In experiments on Si3N4 (P31c), the optical gap is 5.6 eV (powder, diffuse reflectance edge).
Task: estimate the HSE06@PBE result for α-silicon nitride.
Answer: calculated bandgap 6.14 eV

Task: estimate the HSE06@PBE result for GeBi2Sb2Te7 in P-3m1 (remark: doubtful: the step to a band edge, which was taken from another method's bands, may not hold here).
Answer: calculated bandgap 0.44 eV